Computed values

With PBE, we obtain for GeHfN2 (R-3m) (remark: doubtful: the gap is so narrow that the bands may be inverted) an average electron effective mass of 0.60 mₑ.
Calculations on Al3P2As (P3m1) (+1.5% uniaxial deformation along [1-100]) with GFN1-xTB (tight binding) yield a V/N of 22 Å3/atom.
With rev-vdW-DF2, we obtain for ordered W0.5Mo0.5Se0.75Te1.25 (P3m1) ((0001) biaxial strain, ε = -0.8%) a directionally averaged hole effective mass (harmonic mean) of 0.742 mₑ, an E_strain of 1.759 meV atom⁻¹ and an average of the two in-plane principal stresses (tension taken as positive) of -1.445 GPa.
Calculations on AlBN2 (P-62m) with HSE06@PBE yield a calculated band-gap energy of 3.9 eV.
Calculations on MnFe2Nb2O8 (C2/c) with PBE+U yield a V/N of 12 Å3/atom.
With MACE-MPA-0 (machine-learned potential), we obtain for Ge2Si5C5 (P3m1) (remark: doubtful: it includes the strain energy of another functional's geometry) an enthalpy of formation of 0.8 eV/atom.
Calculations on RbVCrO6 (Imma) (external pressure of 4 GPa) with LDA yield a unit-cell parameter a of 6.729 angstrom, a lattice parameter b of 6.810 angstrom, a unit-cell parameter c of 9.588 angstrom, a mass per unit volume of 4.299 g/cm^3, a mean distance to the closest neighbouring atom of 1.910 angstrom and a shortest O nearest-neighbour distance of 1.767 angstrom.
Calculations on magnesium oxide (MgO) with PBE0@PBE yield a calculated Eg (direct) of 7.315 eV. When MgO (Fm-3m) is measured, the band gap is 7.8 eV.
With PET-OMat-S (machine-learned potential), we obtain for PbGe7 (Pmm2) (+4.5% shear, axes [100] and [010]) an E_strain of 3.718 meV atom⁻¹ and a shearing stress (τ) of 0.998 GPa.
With RPBE, we obtain for InGa2As3 (I-4m2) ((001) biaxial strain, ε = -1.6%) (remark: without LO-TO splitting) a highest-frequency Γ mode without LO–TO splitting of 248 cm^-1.
With PBEsol, we obtain for HfNiSi (F-43m) ((001) biaxial strain, ε = +1.5%) (remark: doubtful) a static dielectric constant of 25.
Calculations on TaNbSe5 (Imma) with PBEsol yield a density of states within about 0.4 eV of the Fermi energy of 0.479 states/eV per atom.